First-principles data

rock salt zirconium mononitride, under biaxial strain of +1.5% in the (001) plane by DFT-PBE => density 7.033 g/cm³, mean distance to the nearest neighbour 2.283 Å, shortest distance from Zr to its first shell of neighbours 2.283 Å, longest distance from Zr to its first shell of neighbours 2.333 Å, strain normal to the (001) plane -0.647 % [observed: unstrained ZrN (fcc, Fm-3m): density = 7.09 g/cm³]
CdO4SnZn2 [No. 99] by PBE+D3 => volume 15 Å³/atom
Al2NP [R3m], +1% uniaxial strain along [1-100] by PET-OMAD-S (machine-learned potential) => lowest optical phonon at the zone centre (negative if imaginary) 149.8 cm⁻¹
BaO6PbZr2 [No. 25], uniaxial [001] strain of +0.5% by PET-OMat-S (machine-learned potential) => volume 15 Å³/atom
ordered MoS1.5Se0.5 [No. 156] by DFT-PBE => computed band gap 0.7 eV [observed: MoS1.5Se0.5 (alloy, P63/mmc): optical gap = 1.79 eV (1 layer, photoluminescence)]
ordered Ga0.25Sc0.75N [No. 25], at 4 GPa by DFT-PBE => mean electronic relative permittivity 7.519, long-wavelength refractive index (mean over directions) 2.742
BaPbTi2O6 [P4mm] by DFT-PBE => volume 14 Å³/atom
CdO3Zn2 [No. 8], uniaxial [010] strain of +1% by HSE06@PBE => computed smallest direct gap 1.755 eV